Calculated properties

| Crystal | Symmetry | Case | Theory | Remark | Result | experiment |
|---|---|---|---|---|---|---|
| wurtzite AlN | P63mc | +0.75% uniaxial strain along [11-20] | PBEsol | - | speed of sound (longitudinal, polycrystalline) 10.51 km s⁻¹; isotropic aggregate VS 6.062 km s⁻¹; elastic-constant Debye temperature TD 914.6 K | unstrained AlN (P63mc): longitudinal speed of sound = 10500 m/s, or 10.5 km/s (ceramic), transverse speed of sound = 6.27 km/s (ceramic, density 3.23 g/cm3), Debye temperature = 950 K |
| Rb | Im-3m | +2.4% biaxial strain in the (111) plane | PBE | - | calculated bandgap energy 0.0 eV | unstrained Rb (Im-3m): band gap = 0 eV (a metal, no gap) |
| TiNb2 | P-3m1 | - | PBEsol | - | electronic DOS in a window of about ±0.2 eV centered on the Fermi energy 1.428 states/eV per atom; average electron speed at the Fermi level 2.787 10⁵ m/s; Hill-averaged shear modulus GH 39.41 GPa; Hill-averaged Young's modulus 109.2 GPa; elastic constant C11 207.6 GPa; elastic constant C12 146.2 GPa | - |
| trigonal ordered MgS0.5Se0.5 | P3m1 | - | PBEsol | - | E_f -1.3 eV atom⁻¹ | - |
| cubic LiCu2Ge | Fm-3m | - | MS2 | - | electronic DOS in a window of about ±0.2 eV centered on the Fermi energy 0.226 states/eV per atom; average electron speed at the Fermi level 11.01 10⁵ m/s | - |
| Nb | - | +1.5% equibiaxial strain in (001), other strain components zero | LDA | - | electronic DOS in a window of about ±0.2 eV centered on the Fermi energy 1.514 states/eV per atom; average electron speed at the Fermi level 5.610 10⁵ m/s; mean in-plane normal stress in the tension-positive convention 6.095 GPa | - |
| cubic antiperovskite K3AuO | - | - | mBJ | - | calculated direct gap Eg,dir 1.781 eV | - |
| Li2InGaTe4 | I-4 | - | PBEsol | - | static dielectric constant ε0 10 | - |
| CuRu3Al2 | P-3m1 | - | PET-OMAD-S (machine-learned potential) | - | bulk modulus 210 GPa | - |
| cubic Na3VSe4 | I-43m | - | PET-MAD-S 1.6 (machine-learned potential) | - | softest optical mode frequency at q = 0 (negative if unstable) 75.71 cm^-1 | - |
| AlB2-type ZrB2 | - | - | PBEsol | - | E_f -1.1 eV atom⁻¹ | formation enthalpy = -323 kJ/mol (298 K, oxygen bomb calorimetry) |
| tetragonal LiInO2 | - | (001) in-plane biaxial strain of -1% | PBEsol | - | average volume per atom 11 Å3/atom | - |
| cubic ordered In0.25Al0.75As | P-43m | - | r²SCAN | doubtful: it includes the strain energy of another functional's geometry | E_f -0.6 eV atom⁻¹ | - |
| CdTe | - | under 3 GPa pressure | PBEsol | - | calculated bandgap energy 0.8 eV | CdTe (F-43m) at ambient pressure: band gap = 1.5 eV (bulk) |
| GaSb | - | (001) in-plane biaxial strain of +2% | PBEsol | - | average volume per atom 29 Å3/atom | - |
| tetragonal LaAlGe | I41md | (001) in-plane biaxial strain of +1.2% | revPBE | - | strain-induced change in total energy 2.376 meV per atom; mean in-plane normal stress in the tension-positive convention 1.217 GPa | - |